Calculated properties

Within r²SCAN+U, MnTeO4 [No. 109] is found to have a V/N of 11.7 Å³ per atom. Within r2SCAN, O1-cobalt(IV) oxide [No. 164] is found to have a V/N of 10.2 Å³ per atom. As measured, CoO2 (Cm) has a volume of 10.12 Å³/atom (diffraction). Within r2SCAN, Ni3Bi2S2 [No. 51] is found to have a V/N of 18.6 Å³ per atom. As measured, Ni3Bi2S2 (C2/m) has a volume of 18.28 Å³/atom (diffraction). Within r²SCAN+rVV10, BaCdSn2Se6 [No. 1] is found to have a V/N of 30.0 Å³ per atom. Within r2SCAN, Ti2VC3 [No. 139] is found to have a V/N of 9.7 Å³ per atom. AlAsO4 (aluminum orthoarsenate) [No. 60] was studied in r2SCAN, where its V/N equals 8.7 Å³ per atom. Experimentally, AlAsO4 (P3121) has a volume of 13.61 Å³/atom (173 K, diffraction). SrMnO3 (strontium manganese trioxide) [No. 62] was studied in r2SCAN, where its V/N equals 12.5 Å³ per atom. In the lab, SrMnO3 (P63/mmc) shows a volume of 11.64 Å³/atom (diffraction). Sr5Rh8Ge5 [No. 38] (treated as non-magnetic) was studied in r2SCAN, where its V/N equals 19.1 Å³ per atom. Within PBE, CsGeF5 [No. 42] is found to have a V/N of 34.6 Å³ per atom. Within PBE, U4Ru7Ge6 [Im-3m] is found to have a V/N of 16.9 Å³ per atom. Within r2SCAN, rock-salt SrTe [Fm-3m] is found to have a V/N of 37.7 Å³ per atom. Within PBE, CsUO3Cl [No. 11] is found to have a V/N of 24.2 Å³ per atom. When it is measured, the volume is 22.59 Å³/atom (296 K, diffraction). Dy2S3 (dysprosium sesquisulfide) [No. 155] was studied in r2SCAN, where its V/N equals 26.8 Å³ per atom. As measured, Dy2S3 (Pnma) has a volume of 21.38 Å³/atom (diffraction). RbInSe2 (rubidium indium selenide) [No. 122] was studied in r²SCAN+rVV10, where its V/N equals 33.0 Å³ per atom. In the lab, RbInSe2 (C2/c) shows a volume of 32.77 Å³/atom (diffraction). Within r²SCAN+U, Sr5Mn2O9 [Imm2] is found to have a V/N of 13.9 Å³ per atom. Within HSE06, UO2 (uranous oxide) [No. 64] is found to have a V/N of 13.5 Å³ per atom. In experiments on UO2 (Fm-3m), the volume is 13.63 Å³/atom (diffraction). CsMn2SnS6 [No. 63] was studied in PBE, where its V/N equals 27.9 Å³ per atom. Ti3Ni3BeP2 [No. 189] was studied in r2SCAN, where its V/N equals 12.0 Å³ per atom. Within PBE, KZnP [No. 194] is found to have a V/N of 24.9 Å³ per atom. In experiments on it, the volume is 24.48 Å³/atom (diffraction). Li2MgGa [No. 216] was studied in r2SCAN, where its V/N equals 17.1 Å³ per atom. Within PBE, HfTi2Ni9 [No. 166] is found to have a V/N of 12.2 Å³ per atom. RbFe2F7 [No. 189] was studied in r²SCAN+U, where its V/N equals 46.0 Å³ per atom. ferberite (ferrous tungstate) was studied in PBE, where its V/N equals 11.2 Å³ per atom. In the lab, it shows a volume of 11.13 Å³/atom (diffraction). Within r2SCAN, CaNiAsH [P4/nmm] is found to have a V/N of 15.0 Å³ per atom. RbAuS [No. 63] was studied in HSE06, where its V/N equals 31.8 Å³ per atom. In the lab, it shows a volume of 29.63 Å³/atom (diffraction). Within r2SCAN, PbMnTeO6 [No. 149] is found to have a V/N of 13.6 Å³ per atom. Mn(CN)2 [No. 215] was studied in r²SCAN+rVV10, where its V/N equals 22.2 Å³ per atom. Ba3MgPa2O9 [No. 164] was studied in r2SCAN, where its V/N equals 16.0 Å³ per atom. Within r2SCAN, TlRuO3 [No. 148] is found to have a V/N of 16.8 Å³ per atom. Within r2SCAN, quartz (silicon(IV) oxide) [No. 154] is found to have a V/N of 12.6 Å³ per atom. Experiment gives it a volume of 12.62 Å³/atom (diffraction). Within r²SCAN+rVV10, CeAcF6 [No. 11] is found to have a V/N of 14.4 Å³ per atom. Within r2SCAN, Ag2ZnMnO4 [No. 10] is found to have a V/N of 12.0 Å³ per atom.